{"compound": "Pt2CeSi2", "space_group": "#129", "method": "r2SCAN", "mean atomic volume [Å³ per atom]": 17.8}
{"compound": "AlZr3C2 MAX phase", "space_group": "#194", "method": "r2SCAN", "mean atomic volume [Å³ per atom]": 16.0}
{"compound": "cesium tetraiodomercurate", "space_group": "#4", "method": "PBE", "mean atomic volume [Å³ per atom]": 54.7, "experiment": "volume 50.80 Å³/atom (diffraction)"}
{"compound": "Li4KBr5", "space_group": "#36", "method": "r2SCAN+rVV10", "mean atomic volume [Å³ per atom]": 27.6}
{"compound": "AlBeIr", "space_group": "#43", "method": "r2SCAN", "mean atomic volume [Å³ per atom]": 12.0}
{"compound": "Pd4Na2As2Cl", "space_group": "#166", "method": "r2SCAN", "mean atomic volume [Å³ per atom]": 19.8}
{"compound": "H3Br4O2Cl", "space_group": "P1", "method": "HSE06+D3", "mean atomic volume [Å³ per atom]": 23.5}
{"compound": "Tc2NbZr", "space_group": "#225", "method": "r2SCAN", "mean atomic volume [Å³ per atom]": 16.7}
{"compound": "SrCeGa4", "space_group": "P6/mmm", "method": "r2SCAN", "mean atomic volume [Å³ per atom]": 24.2}
{"compound": "Fe2Sr8Sb2S7", "space_group": "#12", "method": "r2SCAN+rVV10", "mean atomic volume [Å³ per atom]": 26.7}
{"compound": "BaMg2P2", "space_group": "P-3m1", "method": "HSE06", "mean atomic volume [Å³ per atom]": 25.0}
{"compound": "SrCoIr", "space_group": "Imma", "system": "no spin", "method": "r2SCAN", "mean atomic volume [Å³ per atom]": 17.6}